First-principles data

Compound  Symmetry  System  Method  Remark  top zone-centre optical mode [1/cm]  experiment
Hf1 Mo3 S6 Te2  P3m1  -  rVV10  without LO-TO splitting  407  -
F6 Ru1 V1  R-3  -  DFT (PBEsol)  without LO-TO splitting  536  -
Ag3 S2 Sb1 Te2  C2  -  DFT (PBEsol)  without LO-TO splitting  304  -
SrZrSO6  P312  +1.2% shear strain between [11-20] and [0001]  r2SCAN meta-GGA  without LO-TO splitting  753  -
Co1 Ni1 Zn2  P4/mmm  -  DFT (PBEsol)  without LO-TO splitting  292  -
Li1 O1  P42/mnm  -  r2SCAN meta-GGA  without LO-TO splitting  876  Li1 O1 (P63/mmc): highest zone-centre phonon 790 cm⁻¹ (powder, Raman)
Ag2 F6 Te1  R-3  -  r2SCAN+D3(BJ)  without LO-TO splitting  483  -
F3 O3 Rb3 W1  R3  constrained to the K3WO3F3 lattice  DFT (PBEsol)  without LO-TO splitting  925  -
Al1 Cu2 Ga1 O4  P-3m1  under 4 GPa  DFT (PBEsol)  without LO-TO splitting  796  -
Bi2 In1 P2 Tl3  C2  -  DFT (PBEsol)  doubtful: differences from other cells or methods may come from unequal k-meshes, smearings or other settings; without LO-TO splitting  289  -
Hg1 Sc8 Zn1 Zr2  I4/mmm  [110] axis strained uniaxially by +1%  r2SCAN meta-GGA  without LO-TO splitting  221  -
P4 Se3  R-3m  -  r2SCAN+rVV10  without LO-TO splitting  439  -
O3 Sr1 Zr1  R-3c  -  r2SCAN meta-GGA  without LO-TO splitting  801  -
Co1 Ti3  Immm  -  HSE06 hybrid DFT  without LO-TO splitting  307  -
Cd1 Mg1 S4 Zn2  P-42m  -2% isotropic strain within the (001) plane  r2SCAN meta-GGA  without LO-TO splitting  369  -
K7 O6 Ta1  R3  -  DFT (PBEsol)  without LO-TO splitting  621  -
Sc2CH2  P-3m1  on the lattice of Sc2CF2  HSE06+D3(BJ)  without LO-TO splitting  997  -
Au4 In1 Lu1  Cmmm  -  DFT (PBEsol)  without LO-TO splitting  145  -
Al1 Ir1 Mg1 Zr1  F-43m  constrained to the MgZrIrIn lattice  DFT-LDA  without LO-TO splitting  306  -
ordered Ga0.4Al0.6Sb  I-4m2  -  DFT (PBEsol)  without LO-TO splitting  333  -
SrMg2O3  Immm  -  r2SCAN meta-GGA  without LO-TO splitting  568  -
C1 Ga3  R-3m  -  DFT (PBEsol)  without LO-TO splitting  403  -
Nb1 Se4 Ti1  P2/m  -  optB88-vdW  without LO-TO splitting  296  -
In1 O4 V1  F-43m  -  DFT (PBEsol)  without LO-TO splitting  984  In1 O4 V1 (Cmcm): highest zone-centre phonon 918 cm⁻¹ (Raman)
Ba3Al2MoO9  P-3m1  at 4 GPa  DFT (PBEsol)  without LO-TO splitting  760  -
La2Ag3AuSi4  C222  at 1.5 GPa  r2SCAN meta-GGA  without LO-TO splitting  435  -
Ga1 Ni3  I4/mmm  -  DFT (PBEsol)  without LO-TO splitting  285  -
O2 Rb1 Sc1  P63/mmc  [1-100] axis strained uniaxially by -1%  DFT (PBEsol)  without LO-TO splitting  588  -
RbNaS  P4/nmm  -  DFT (PBEsol)  without LO-TO splitting  221  -
Ag1 Pd1  P-6m2  -  PET-OMAD-S (machine-learned potential)  without LO-TO splitting  204  -
H1 Nb2  C222  -  DFT (PBEsol)  without LO-TO splitting  1424  -
Co2 Eu1 P2  I4/mmm  -  r2SCAN meta-GGA  doubtful: it relaxed to a cell whose proportions differ from the given one's by over 8%; without LO-TO splitting  380  -